Computed values

compound, space group, system, functional, remark, result, experiment
CuCoLa₂Ge₂, P6̄m2, -, PET-OMat-S (machine-learned potential), -, single-crystal elastic constant C44 30.34 GPa; Poisson's ratio (Voigt–Reuss–Hill average) 0.353; longitudinal wave velocity of the polycrystalline aggregate 4.008 km s⁻¹; transverse wave speed cT in a polycrystalline solid 1.911 km s⁻¹; Debye temperature from elastic constants 229.5 K, -
Ru2FeAl, Fm-3m, spins up-up-down-down, DFT-PBEsol, -, "maximum local spin moment 2.598 μ_B; near-Fermi-level density of states (DOS, window half-width ≈ 0.4 eV) 0.866 states/eV per atom", -
perovskite MnTlF₃, -, under uniaxial strain of -1% in the [001] direction, DFT-PBEsol, -, theoretical energy gap 1.66 eV, -
FeCr₃S₄, I4̄2m, -, MACE-MPA-0 (machine-learned potential), -, frequency of the lowest Γ-point optical mode (negative values denote imaginary frequencies) 37.26 cm-1, -
MoBiN₃, Ama2, under uniaxial strain of -1% in the [100] direction, DFT-HSE06, -, lattice parameter along the a axis 3.724 Å; unit cell dimension b 14.44 Å; unit-cell edge length c 5.731 Å; density ρ 7.474 g/cm³; avg. NN distance rNN 1.931 Å; shortest N–neighbor distance in the first coordination shell 1.775 Å, -
CuNiCoZr, Pmmm, -, HSEsol, -, theoretical energy gap 0.00 eV, -
K₂Na₄I₅Cl, C2/m, shear strain of +1.2% between the [010] and [001] directions, WC, doubtful: the differences between the cells may be largely numerical noise or rounding, theoretical Eg^dir 3.557 eV, -
BaLi₂SiO₄, I4̄2m, (100) plane strained biaxially by -2%, rigid-ion Morse (force field), -, atomic volume 12.1 Å³ per atom, "unstrained BaLi2SiO4 (P63cm): volume = 12.55 Å³/atom (298 K, diffraction)"